First-principles data

* InLiO (space group P4/mmm): DFT (PBEsol) cell parameter a 2.983 Å, c 4.461 Å, crystal density 5.762 g/cm³, mean nearest-neighbour distance 2.150 Å, shortest In–neighbor distance in the first coordination shell 2.231 Å, longest center-to-vertex distance in the In coordination polyhedron 2.231 Å
* Hg2PCl (space group P3m1): PBE+D4 formation energy from the elements -0.12 eV atom⁻¹
* FeCo₂NiB₄ (space group Pm): r2SCAN meta-GGA V/N 7.7 A^3/atom
* Cd₃SeTe₂ (space group C2), under biaxial strain of +3% in the (001) plane, other dimensions fixed: vdW-DF-cx near-Fermi-level density of states (DOS, window half-width ≈ 0.2 eV) 0.026 states/eV per atom
* Pb₃Ge₅ (space group Cm): PET-OMAD-S (machine-learned potential) formation energy from the elements 0.25 eV atom⁻¹
* rutile GeO2 (space group P42/mnm): revTPSS computed electronic band gap 1.82 eV [experiment: optical gap = 5.35 eV (rutile, direct-allowed transition)]
* ScSb₃Se₂Te₄, nanosheet, uniaxial ΔL/L0 = +2.4% along the in-plane direction orthogonal to a shortest lattice vector: PET-OMAD-S+D3(BJ) (machine-learned potential) strain-induced change in total energy 2.372 meV atom⁻¹, 2D uniaxial stress σ (positive in tension) 1.090 N/m
* CsRbSr2I6 (space group P4/mmm), at 1 GPa: PBE+D3(BJ) computed electronic band gap 3.61 eV
* 3R-AgRhO₂: HSE06@PBE computed min. direct gap 2.174 eV
* Pd₃Co₃GeSi₂ (space group P-6): DFT (PBEsol) total magnetic moment per atom 0.19 μ_B/atom
* Ga₃P₂As (space group P3m1): r2SCAN meta-GGA V/N 21.1 A^3/atom
* NaSb₃O₉ (space group P6/mmm), -1% biaxial strain parallel to (0001): DFT (PBE) strain-induced change in total energy 3.409 meV atom⁻¹, average in-plane stress (tensile positive) -3.663 GPa
* rutile WO2 (space group P42/mnm): DFT (PBE) V/N 11.2 A^3/atom [experiment: WO2 (P21/c): volume = 11.09 Å³/atom (diffraction)]
* CuZr (space group Cm), +2.4% biaxial strain parallel to (100): DFT (PBE) near-Fermi-level density of states (DOS, window half-width ≈ 0.2 eV) 0.978 states/eV per atom
* Ag3PS4 (space group I-42m): DFT (PBE) formation energy from the elements -0.18 eV atom⁻¹
* SiGe (space group R-3m): PET-OMat-S (machine-learned potential) (remark: without LO-TO splitting) top zone-centre optical mode 458 1/cm [experiment: Si0.5Ge0.5 (diamond-type random alloy, Fd-3m): highest zone-centre phonon = 490 cm⁻¹ (film, 300 K, Raman scattering)]
* NiO (space group P4/nmm): optB88-vdW near-Fermi-level density of states (DOS, window half-width ≈ 0.4 eV) 0.902 states/eV per atom
* ZrCr₂N₃ (space group P-3m1), lattice fixed to that of ZrTi₂N₃: DFT (PBEsol) computed electronic band gap 0.00 eV
* Sn₃Ge₃N₈ (space group R3): DFT (PBE) cell parameter a 10.18 Å, c 6.312 Å, crystal density 6.028 g/cm³, mean nearest-neighbour distance 1.910 Å, shortest N–neighbor distance in the first coordination shell 1.847 Å, longest center-to-vertex distance in the N coordination polyhedron 2.068 Å
* scheelite-type AgReO₄: DFT (PBEsol) V/N 13.6 A^3/atom [experiment: volume = 14.18 Å³/atom (297 K, diffraction)]
* β-InSe: PET-OMat-S (machine-learned potential) (remark: doubtful: it includes the strain energy of another functional's geometry) relative energy vs. the R3m polymorph -2.36 meV atom⁻¹
* Y₂Rh₂CoSn₅ (space group Cmc2₁): DFT (PBE) formation energy from the elements -0.60 eV atom⁻¹
* AgCrZrS₄ (space group P2/m): r2SCAN meta-GGA highest spin moment of any atom 3.005 μ_B
* In₃GaSe₄ (space group Cm), +1.2% strain applied along the [010] axis: PBE+D3(BJ) V/N 28.2 A^3/atom
* PtPdAu₆ (space group P4/mmm): MACE-MPA-0 (machine-learned potential) lowest zone-center optical phonon frequency (negative if imaginary) 58.33 1/cm
* ScTiN₂ (space group Pmmn): PET-MAD-S 1.6 (machine-learned potential) (remark: without LO-TO splitting) top zone-centre optical mode 591 1/cm
* HfZrSi2 (space group Pmn21): DFT (PBEsol) near-Fermi-level density of states (DOS, window half-width ≈ 0.4 eV) 0.290 states/eV per atom
* tetragonal PbTiO3 (space group P4mm): B3LYP computed min. direct gap 3.840 eV
* ZrNb₃Si₄ (space group Pm): RPBE V/N 16.3 A^3/atom
* Sn3SiO8 (space group R-3), +0.5% biaxial strain in the (0001) plane: DFT (PBEsol) ε⊥ (normal to the (0001) plane) -0.259 %
* La5YO9 (space group P3m1), +2.4% biaxial strain in the (0001) plane: DFT (PBE) computed min. direct gap 3.803 eV
* TiMo₃CN₃ (space group P3m1), -1.5% biaxial strain parallel to (11-20): r2SCAN meta-GGA ε⊥ (normal to the (11-20) plane) 1.055 %